As measured, ZrH2 (I4/mmm) has a volume of 9.25 Å³/atom (diffraction). Calculations on ε-ZrH2 with PBE yield a V/N of 9.1 Å³/atom.
Calculations on rhombohedral MgZnSn2O6 in R3 with r2SCAN yield a conduction-band effective mass of 0.27 m_0.
Calculations on tetragonal SnTi2HfO6 in P4/mmm (at 6 GPa) with PET-MAD-S 1.6 (machine-learned potential) yield a V/N of 11.1 Å³/atom.
With PBEsol, we obtain for rhombohedral ordered GaP0.75As0.25 in R-3m a V/N of 17.0 Å³/atom.
With HSE06@PBE, we obtain for Cd3ZnS2Se2 in Pm (+1.5% uniaxial strain along [010]) a calculated lowest direct bandgap of 1.450 eV.
With PBEsol, we obtain for monoclinic ordered GaAs0.8Sb0.2 in Cm (+3% uniaxial strain along [010], other dimensions held) (remark: doubtful) an E_strain of 7.806 meV atom⁻¹.
Calculations on hexagonal Ca2SbH in P-6m2 (at 6 GPa) with PBEsol yield a conduction-band effective mass of 1.11 m_0.
Calculations on monoclinic PbHg2Zn2O5 in C2/m with PBE yield a V/N of 13.9 Å³/atom.
Calculations on monoclinic HfPtSe4 in C2/m (-0.5% biaxial strain in the (100) plane) with r2SCAN+D3(BJ) yield a lattice constant a of 13.51 Å, a lattice constant b of 3.701 Å, a lattice constant c of 6.170 Å, a crystallographic density Dx of 8.110 g cm⁻³, a mean nearest-neighbor separation of 2.562 Å and a shortest Se–neighbor distance in the first coordination shell of 2.537 Å.
With MACE-MPA-0 (machine-learned potential), we obtain for B1 YN (-1.5% uniaxial strain along [110]) an E_strain of 3.145 meV atom⁻¹ and a uniaxial stress (tension positive) of -4.568 GPa.
With r2SCAN, we obtain for monoclinic Ni3Sn2Bi2 in C2/m (-1% biaxial strain in the (010) plane) an E_strain of 1.591 meV atom⁻¹ and a mean in-plane stress (negative in compression) of -1.394 GPa.
With SevenNet-l3i5 (machine-learned potential), we obtain for bcc In (+2% uniaxial strain along [111]) an E_strain of -0.041 meV atom⁻¹ and a uniaxial stress (tension positive) of -0.013 GPa.
With PET-OMAD-S (machine-learned potential), we obtain for trigonal ordered ZnS0.5Te0.5 in P3m1 (+3.38% shear strain between [1-100] and [11-20]) an E_strain of 2.194 meV atom⁻¹ and a shear component of the stress tensor of 0.878 GPa.
With PBEsol, we obtain for cubic CoRh2 in Fm-3m an average Fermi velocity of 2.197 10⁵ m/s, a spin polarization ratio near the Fermi energy of 5.45 % and a maximum site-projected spin moment of 1.873 μB.
With PBE, we obtain for hexagonal La3AgSiS7 in P6_3 (remark: doubtful) a conduction-band effective mass of 1.09 m_0.
With HSEsol, we obtain for orthorhombic SrCaMn2O5 in Pmmm a calculated energy band gap of 0.00 eV.